DFT results

crystal  symmetry  method  remark  result  experiment
RbKNa2SeS  No. 44  EV93  -  mean electronic relative permittivity 3.413; long-wavelength refractive index (mean over directions) 1.847  -
BaBePH  No. 156  PBEsol  -  mean electronic relative permittivity 9.402; long-wavelength refractive index (mean over directions) 3.066  -
NaBaAgSnTeS3  P1  r2SCAN  -  mean electronic relative permittivity 5.567; long-wavelength refractive index (mean over directions) 2.360  -
BaSrSbCl  No. 160  PBEsol  doubtful  mean electronic relative permittivity 7.239; long-wavelength refractive index (mean over directions) 2.691  -
barium stannate (BaSnO3)  No. 148  r2SCAN  -  mean electronic relative permittivity 3.753; long-wavelength refractive index (mean over directions) 1.937; birefringence (extraordinary less ordinary index) -0.065  BaSnO3 (Pm-3m): refractive index = 1.94 (single crystal, at 1000 nm, melt-grown); BaSnO3 (cubic perovskite, Pm-3m): electronic permittivity = 4.3 (single crystal, 300 K, spectroscopic ellipsometry)
tin dioxide (SnO2)  No. 154  LDA  -  mean electronic relative permittivity 3.776; long-wavelength refractive index (mean over directions) 1.943; birefringence (extraordinary less ordinary index) 0.041  SnO2 (cassiterite, P42/mnm): size of the birefringence = 0.0973 (at 578 nm, 289 K); SnO2 (rutile, P42/mnm): electronic permittivity = 4; SnO2 (tetragonal, P42/mnm): refractive index = 1.997 (293 K)
indium(III) oxide (In2O3)  No. 12  r2SCAN  -  mean electronic relative permittivity 4.852; long-wavelength refractive index (mean over directions) 2.203  In2O3 (Ia-3): electronic permittivity = 3.95, refractive index = 1.9985 (minimum-deviation prism)
MgZn6O7  R3m  PBEsol  doubtful  mean electronic relative permittivity 4.974; mean lattice thermal conductivity at 300 K 30.30 W/(m K); lattice thermal conductivity across the c axis at 300 K 32.62 W/(m K); lattice thermal conductivity along the c axis at 300 K 25.66 W/(m K); mean lattice thermal conductivity at 300 K with a single isotope of each element 32.87 W/(m K); long-wavelength refractive index (mean over directions) 2.230  -
MgZn5S4Se2  No. 156  r2SCAN+D3(BJ)-ATM  -  mean electronic relative permittivity 5.381; long-wavelength refractive index (mean over directions) 2.320; birefringence (extraordinary less ordinary index) -0.004  -
chalcopyrite MgSiAs2  I-42d  PBEsol  doubtful  mean electronic relative permittivity 10.29; long-wavelength refractive index (mean over directions) 3.207  -
Ca2Bi2AlBO8  No. 8  r2SCAN  -  mean electronic relative permittivity 4.006; long-wavelength refractive index (mean over directions) 2.002  -
NaScTiPbO6  No. 146  r2SCAN  -  mean electronic relative permittivity 5.191; long-wavelength refractive index (mean over directions) 2.278; birefringence (extraordinary less ordinary index) -0.032  -